Calculated properties

DFT (PBEsol) predicts that CaCl2-type calcium dibromide (+1.2% isotropic strain within the (100) plane) has an effective mass of electrons of 0.79 m0.
DFT-LDA predicts that Ti2CS2 in I4/mmm, #139 has an atomic volume of 16.1 Å^3/atom.
PET-MAD-S 1.6+D3(BJ) (machine-learned potential) gives InSbSeTe2 in R3m, #160 a bulk modulus of 31 GPa.
optB88-vdW gives TiGeSiO6 in P2, #3 (-3% uniaxial strain parallel to [010]) a calculated direct gap E_g,dir of 4.315 eV.
DFT (PBEsol) gives potassium wolframate in C2/m, #12 (under 12 GPa) a calculated band gap of 4.93 eV.
rev-vdW-DF2 predicts that PbBrI in P3m1, #156 (+1.6% biaxial strain in (0001), no Poisson relaxation) (remark: without LO-TO splitting) has a maximum zone-center phonon frequency (no LO-TO splitting) of 112 1/cm.
DFT (PBEsol) gives a two-dimensional structure of TaSnSe4 an E_vac − E_F of 5.26 eV.
DFT (PBE) predicts that wurtzite magnesium sulphide (initial structure: wurtzite) (remark: doubtful: it includes the strain energy of another functional's geometry) has an energy relative to the P63mc phase of -6.71 meV atom⁻¹.
PET-MAD-S 1.6 (machine-learned potential) gives TaSi5C6 in P3m1, #156 an elastic constant C44 of 112.8 GPa.
GFN1-xTB (tight binding) predicts that Ge11Si in P3m1, #156 has a wavenumber of the lowest-lying optical phonon at the Brillouin zone centre (negative if imaginary) of 33.55 1/cm.
PBE+U predicts that PdFe3F8 in P1, #1 has an atomic volume of 12.1 Å^3/atom.
rev-vdW-DF2 predicts that WMo3SeTe7 in P3m1 has an a-axis lattice constant of 3.505 Å, a unit cell dimension c of 27.89 Å, a density of 8.080 g/cm^3 and a nearest-neighbor distance averaged over all atoms of 2.703 Å.
DFT (PBE) predicts that GePbCSn in Pmm2, #25 has an atomic volume of 24.2 Å^3/atom.
PET-OMat-S+D3(BJ) (machine-learned potential) gives AlBNP in P-6m2, #187 (-1.6% isotropic strain within the (0001) plane) an atomic volume of 13.8 Å^3/atom.
r2SCAN+rVV10 gives a two-dimensional structure of TiPtSTe3 (-1.5% equibiaxial in-plane strain) (remark: doubtful) an E_vac − E_F of 4.43 eV.
r2SCAN meta-GGA gives cubic SrTiO3 in Pm-3m an atomic volume of 12.0 Å^3/atom. Experimentally, SrTiO3 (Pm-3m) has a volume of 11.91 Å³/atom (diffraction).